Calculated properties

compound  space group  system  experiment  theory  remark  result
Cd3MgO4  P-43m  -0.75% [110] uniaxial strain  -  hybrid DFT (HSE06)  -  calculated band gap 1.82 eV
MgCoSb  F-43m  -  -  HISS  without LO-TO splitting  maximum zone-center phonon frequency (no LO-TO splitting) 269 1/cm
AgCuSiSe3  P2_1  -  -  DFT-PBEsol  doubtful  static dielectric constant 13.1
Sr2HfS4  Pbam  -0.5% uniaxial strain along [010]  -  GW (G0W0 from HSE06)  -  calculated minimum vertical band gap 2.912 eV
Ag2RuZr  I4/mmm  -  -  DFT (LDA)  -  lowest Γ-point phonon frequency excluding acoustic modes (imaginary reported as negative) 129.5 1/cm
Y2MgS3  P-3m1  -  -  DFT-PBEsol  -  density of states within about 0.2 eV of the Fermi energy 0.275 states/eV per atom; Hill shear modulus 48.52 GPa; Young's modulus E in the Hill approximation 123.4 GPa; C11 147.7 GPa; C12 51.29 GPa; C13 68.72 GPa
Ga3InSbAs3  Amm2  under 2 GPa pressure  -  DFT (r2SCAN)  -  maximum first-shell Ga–neighbour separation r_max 2.619 Å; (V − V_0)/V_0 -2.928 %
half-Heusler FeNbSb  -  under biaxial strain of -3% in the (001) plane  -  DFT-PBEsol  -  V/N 16.3 Å³/atom
Al2Be2Si2P5N  P1  -  -  DFT-PBEsol  -  conduction-band effective mass 0.45 mₑ
SnMoW  I4/mmm  under biaxial strain of -0.5% in the (001) plane  -  DFT-PBEsol  -  density of states within about 0.2 eV of the Fermi energy 0.338 states/eV per atom; total energy per atom referenced to zero strain 0.919 meV atom⁻¹; average in-plane stress (tensile positive) -1.636 GPa
SrTa2O6  C2/m  -  SrTa2O6 (Pnma): volume = 13.12 Å³/atom (diffraction)  r2SCAN-L  -  V/N 14.8 Å³/atom
ZrSi2O6  C2/m  -  -  hybrid DFT (HSE06)  -  calculated minimum vertical band gap 5.566 eV
ScRuNiSn  F-43m  -  -  DFT (r2SCAN)  -  density of states within about 0.2 eV of the Fermi energy 0.750 states/eV per atom; average Fermi velocity 3.617 10⁵ m/s; polarization-averaged intraband plasma energy 4.552 eV; ρ × λ (directional average) 9.645 10⁻¹⁶ Ω m²
Ga4CO4  I-4  +0.5% uniaxial strain along [110]  -  r2SCAN+D3(BJ)  -  ε_∞ (isotropic average) 4.090; orientationally averaged refractive index in the long-wavelength limit 2.022
ZnO  P3m1  -  ZnO (hexagonal): band gap = 3.3 eV (4 K, direct)  PBE0  -  calculated band gap 3.09 eV
IrBa2O4  I4/mmm  +2.4% shear deformation between [100] and [001]  -  optB88-vdW  -  density of states within about 0.2 eV of the Fermi energy 0.565 states/eV per atom; total energy per atom referenced to zero strain 1.223 meV atom⁻¹; shearing stress (τ) 1.071 GPa
Zn3AuPt2  P4/mmm  -  -  DFT-PBEsol  -  intrinsic resistivity at 300 K 6.6 uOhm cm
Pd2V  Immm  -  -  rev-vdW-DF2  without LO-TO splitting  maximum zone-center phonon frequency (no LO-TO splitting) 224 1/cm
Rb2TeBr6  I4/m  -  -  rev-vdW-DF2  doubtful: it includes the strain energy of another functional's geometry  ΔH_f -1.31 eV per atom
Zn2CuSi  Pmm2  -  -  DFT (r2SCAN)  -  calculated band gap 0.00 eV
Ti2CAs  P6_3/mmc  -  -  SevenNet-l3i5 (machine-learned potential)  doubtful: it relaxed to a cell whose proportions differ from the given one's by over 8%  C44 79.89 GPa; Voigt-Reuss-Hill Poisson ratio ν_VRH 0.280; polycrystalline longitudinal sound velocity 6.343 km s⁻¹; polycrystalline shear wave velocity 3.507 km s⁻¹; Debye temperature from elastic constants 491.2 K
HfTiAl6  P-6m2  -  -  DFT-PBEsol  -  V/N 16.2 Å³/atom
TiHfZn2O6  R3  -  -  DFT-PBEsol  -  ΔH_f -2.53 eV per atom
AlCoRuHf  F-43m  -  -  MACE-MPA-0 (machine-learned potential)  -  polycrystalline longitudinal sound velocity 5.513 km s⁻¹; polycrystalline shear wave velocity 3.022 km s⁻¹; Debye temperature from elastic constants 410.7 K